Calculated properties

We ran r²SCAN on Cs3Mn2F9 in P63/mmc and found that its net magnetic moment is 0.57 μB per atom.

When ferroelectric orthorhombic hafnium oxide (at p = 2.5 GPa) is calculated with r²SCAN, the hole mass (harmonic mean over directions) is 1.913 m_e.

We ran RPBE on CoNiPd2 in Fm-3m (at p = 6 GPa) and found that its net magnetic moment is 0.84 μB per atom.

When Si7Sn3 in R3m (under biaxial strain of +1.5% in the (0001) plane) is calculated with LDA, the density of states within about 0.2 eV of the Fermi level is 0.035 states/eV per atom, the energy relative to the unstrained cell is 5.302 meV/atom and the mean in-plane stress, positive in tension is 2.420 GPa.

We ran GGA-PBEsol on AuCoMg in Amm2 (at p = 5 GPa) and found that its density of states at the Fermi level is 0.800 states/eV per atom, its spin polarisation near the Fermi level is -57.34 % and its largest spin moment on one atom is 1.534 μB.

When tin dioxide (SnO2) in P4_2/nmc is calculated with GGA-PBE, the volume is 12.1 Å³ per atom. As measured, SnO2 (P42/mnm) has a volume of 11.92 Å³/atom (diffraction).

When LaPt5 in P6/mmm ([1-100]–[11-20] shear strain: +5.4%) is calculated with GGA-PBE, the energy relative to the unstrained cell is 10.86 meV/atom and the shear stress is 3.413 GPa.

When hunchunite (Au2Pb) ((001) plane strained biaxially by +2%, remaining dimensions unchanged) is calculated with r²SCAN (remark: doubtful), the energy relative to the unstrained cell is 10.29 meV/atom.

When SnTe4V in P2/m is calculated with HSEsol, the largest spin moment on one atom is 1.853 μB.

When Ag4In in P-6m2 is calculated with r²SCAN, the density of states within about 0.2 eV of the Fermi level is 0.236 states/eV per atom.

When chromium(III) telluride (Cr2Te3) in R-3 is calculated with GGA-PBEsol, the net magnetic moment is 0.02 μB per atom. Measurements on CrTe1.5 (alloy, P-31c) find a saturation moment per atom of 0.72 μB (5 K, magnetisation isotherm).

We ran GGA-PBEsol on indium antimonide-I (under uniaxial strain of -0.8% in the [111] direction) and found that its lattice constant a is 6.515 Å, its density is 5.684 g/cm³, its mean distance to the nearest neighbour is 2.816 Å, its shortest distance from In to its first shell of neighbours is 2.816 Å, its longest distance from In to its first shell of neighbours is 2.823 Å and its mean transverse strain is 0.209 %. When unstrained InSb (F-43m) is measured, the density is 5.775 g/cm³ (298 K). When unstrained InSb (sphalerite, F-43m) is measured, a = 6.479 Å (298 K).